* triclinic K15Ga7Al8O28NH2F3 (space group P1, No. 1): HSE06 hybrid DFT calculated least direct gap 4.80 eV, calculated band gap with spin-orbit coupling 4.80 eV, density 3.13 g/cm³, energy above competing phases 25 meV/atom
* LiSr2Mg2ScN4 (space group P21/c): HSE06 hybrid DFT calculated least direct gap 3.15 eV, calculated band gap with spin-orbit coupling 3.07 eV
* CrVO4-type gallium phosphate (space group Cmcm, No. 63): HSE06 hybrid DFT calculated least direct gap 5.56 eV, density 4.38 g/cm³ [experiment: GaPO4 (P3121): band gap = 7.1 eV; GaPO4 (α-quartz homeotype, P3121): density = 3.57 g/cm³ (single crystal, 298 K)]
* CuV2O6 (space group Pbcn): HSE06 hybrid DFT calculated least direct gap 2.99 eV